PBE predicts that D022 Ga3Nb has a heat of formation of -0.3 eV per atom.

r2SCAN gives rhombohedral B2NP (R3m, #160) (remark: doubtful: it includes the strain energy of another functional's geometry) a heat of formation of -0.3 eV per atom.

MACE-MPA-0 (machine-learned potential) gives rhombohedral C2Hf3N3Zr2 (R3m, #160) a heat of formation of -1.5 eV per atom.

PBEsol+D3 predicts that α-quartz SiO2 (P3221) (remark: doubtful: it includes the strain energy of another functional's geometry) has a heat of formation of -2.7 eV per atom. In the lab, it shows a formation enthalpy of -911 kJ/mol, or -3.15 eV/atom (α quartz, 298.15 K).

PET-OMat-S+D3(BJ) (machine-learned potential) gives a two-dimensional structure of antimony tritelluride (Sb2Te3) a heat of formation of 0.0 eV per atom.

AM05 gives orthorhombic HfSi4Ta (Pmma, #51) (remark: doubtful: it includes the strain energy of another functional's geometry) a heat of formation of -0.5 eV per atom.

PBEsol gives CsRbPdHgI6 (I-4m2) (remark: doubtful: it includes the strain energy of another functional's geometry) a heat of formation of -0.9 eV per atom.

PBEsol predicts that tetragonal Au3Pd5 (I4/mmm, #139) has a heat of formation of -0.1 eV per atom.

r²SCAN+D3(BJ) predicts that monoclinic Al3As4Ga3P2 (Cm, #8) (remark: doubtful: it includes the strain energy of another functional's geometry) has a heat of formation of -0.5 eV per atom.

PET-OMAD-S (machine-learned potential) gives GaAlNP (Pmc21) a heat of formation of -0.6 eV per atom.

PBE predicts that orthorhombic PdPtSi2 (Pmn21, #31) has a heat of formation of -0.6 eV per atom.

PBE gives monoclinic GePt4Si3 (Pm, #6) a heat of formation of -0.6 eV per atom.

PET-OMat-S (machine-learned potential) predicts that monoclinic Cl3In4N3 (Cm, #8) has a heat of formation of -0.2 eV per atom.

PBE predicts that InGaPSb (R3m) has a heat of formation of -0.1 eV per atom.

PBE gives orthorhombic HfSi2Ti (Pmn21, #31) a heat of formation of -0.8 eV per atom.

PW91 predicts that monoclinic GeN4Si2 (Pm, #6) (remark: doubtful: it includes the strain energy of another functional's geometry) has a heat of formation of -0.7 eV per atom.

LDA gives monoclinic Al2AsGa2N2P (P2, #3) a heat of formation of -0.6 eV per atom.

SevenNet-0 (machine-learned potential) predicts that FeCo2 (P-3m1) (remark: doubtful: it relaxed to a cell whose proportions differ from the given one's by over 8%) has a heat of formation of 0.0 eV per atom.

PET-OMAD-S (machine-learned potential) gives monoclinic C3Ge2Si4Sn (Cm, #8) a heat of formation of 0.2 eV per atom.

PBEsol predicts that trigonal N3NbTa2 (P3, #143) has a heat of formation of -1.4 eV per atom.

PBEsol gives LaSi2NbO8 (I-4m2) a heat of formation of -2.8 eV per atom.

rev-vdW-DF2 predicts that Ti4C2Te3Se (Amm2) has a heat of formation of -0.5 eV per atom.

PBE gives monoclinic CGe4PbSi3Sn (Cm, #8) a heat of formation of 0.3 eV per atom.

MACE-MPA-0 (machine-learned potential) predicts that monoclinic O3SSc4Se2 (C2, #5) has a heat of formation of -2.4 eV per atom.

r²SCAN+rVV10 gives 2H-tantalum(IV) sulfide (remark: doubtful: it includes the strain energy of another functional's geometry) a heat of formation of -1.3 eV per atom. In the lab, it shows a formation enthalpy of -354 kJ/mol (powder, Kubaschewski's thermochemical tables).

PBEsol gives trigonal Al4In4N12Sc3Y (P3m1, #156) a heat of formation of -0.9 eV per atom.

PBE predicts that orthorhombic Mo2Si6W (C222, #21) has a heat of formation of -0.4 eV per atom.

PET-OMat-S (machine-learned potential) gives tetragonal MnNV (I41md, #109) a heat of formation of -0.6 eV per atom.

revTPSS predicts that Ni7PtGeSi3 (Pm) (remark: doubtful: it includes the strain energy of another functional's geometry) has a heat of formation of -0.6 eV per atom.

LDA predicts that GeBiSbTe4 (R3m) has a heat of formation of -0.1 eV per atom.

SevenNet-l3i5+D3(BJ) (machine-learned potential) gives monoclinic Bi5SbTe9 (Cm, #8) a heat of formation of -0.2 eV per atom.

PBEsol+D3 gives a two-dimensional structure of rhombohedral CPbSSi (R3m, #160) (1 layer) a heat of formation of 0.5 eV per atom.